First-principles data

r²SCAN+rVV10 predicts that monoclinic HfBiYO5 (P21/c, no. 14) has an average volume per atom of 14 Å3/atom.
In the lab, BeF2 (P6222) shows a volume of 12.43 Å³/atom (diffraction). r²SCAN0 predicts that monoclinic beryllium fluoride (P21/c, no. 14) has an average volume per atom of 12 Å3/atom.
When CoFe (Pm-3m) is measured, the volume is 11.66 Å³/atom (diffraction). r²SCAN gives hexagonal CoFe (P63/mmc, no. 194) an average volume per atom of 12 Å3/atom.
r²SCAN+U gives monoclinic PdCuO2 (P2/m, no. 10) an average volume per atom of 12 Å3/atom.
r²SCAN predicts that ZrTi2Si (Cmcm) has an average volume per atom of 18 Å3/atom.
r²SCAN gives rhombohedral Ba2PI (R-3m, no. 166) an average volume per atom of 41 Å3/atom.
r²SCAN+rVV10 gives monoclinic Ni4HfAs4 (C2/m, no. 12) an average volume per atom of 16 Å3/atom.
r²SCAN+rVV10 gives trigonal BeMgS2 (P3m1, no. 156) an average volume per atom of 17 Å3/atom.